Computed values

PET-OMat-S (machine-learned potential) run on WCo2 [Fd-3m] finished: atomic volume = 12.0 Å³ per atom
r²SCAN run on fluorite-type NiSi2, (001) in-plane biaxial strain of -0.75% finished: atomic volume = 12.9 Å³ per atom [experiment: unstrained NiSi2 (Fm-3m): volume = 13.17 Å³/atom (diffraction)]
PET-OMat-S+D3(BJ) (machine-learned potential) run on InF3 [R-3c] finished: atomic volume = 15.0 Å³ per atom [experiment: volume = 15.19 Å³/atom (diffraction)]
GGA-PBEsol run on Zn5S2Se2Te [R3m], (0001) in-plane biaxial strain of +0.8% finished: atomic volume = 22.4 Å³ per atom
LDA run on CsH2PO3Te [Cm] finished: conduction-band effective mass = 0.62 m_e
GGA-PBEsol run on half-Heusler CePdBi finished: maximum atom-resolved spin moment = 0.855 μ_B
r²SCAN+D3(BJ)-ATM run on Ga4ScAlN6 [Cm], uniaxially strained by -2.4% along [001] finished: computed minimum direct band gap = 2.976 eV
PBE0@PBE run on MgZnSe2 [R3m], pressurized to 4.5 GPa finished: computed minimum direct band gap = 3.657 eV
GGA-PBEsol run on MnFe2PdNi8 [P4mm] finished: DOS near EF (about ±0.4 eV) = 0.844 states/eV per atom, spin polarization near EF = -43.04 %, maximum atom-resolved spin moment = 3.251 μ_B
SCAN run on FeOCl [P2/c] finished: maximum atom-resolved spin moment = 3.948 μ_B
GGA-PBEsol run on Cs2SeBr6 [Fm-3m], uniaxially strained by -2.4% along [111] finished: lowest zone-center optical phonon frequency (negative if imaginary) = 35.44 cm⁻¹, mean high-frequency relative permittivity = 4.603, zero-frequency electronic refractive index (directional average) = 2.145
GGA-PBEsol run on Mg2CrMoO8 [Amm2], uniaxially strained by -1.5% along [100] finished: energy relative to the unstrained structure = 0.837 meV/atom, σ (uniaxial, tension positive) = -1.204 GPa
PW91 run on bcc Mo finished: atomic volume = 15.8 Å³ per atom [experiment: volume = 15.57 Å³/atom (diffraction)]
GFN1-xTB (tight binding) run on FeB3N4 [P-6m2] finished: DOS near EF (about ±0.2 eV) = 0.139 states/eV per atom, arithmetic mean of the Voigt and Reuss shear moduli = 44.96 GPa, VRH-averaged elastic modulus E = 120.5 GPa, C11 = 644.3 GPa, C12 = 379.2 GPa, C13 = 6.76 GPa
GGA-PBE run on InAuO [P4/mmm] finished: lowest zone-center optical phonon frequency (negative if imaginary) = -42.33 cm⁻¹
GGA-PBE run on TaVS5 [Pm], pressurized to 1 GPa finished: atomic volume = 21.6 Å³ per atom